Computed values

## trigonal Te (space group P3121)
PBEsol+D3 results
remark: without LO-TO splitting
highest zone-center phonon frequency: 127 cm⁻¹
experimental value: highest zone-centre phonon = 142 cm⁻¹ (crystalline tellurium, Raman scattering)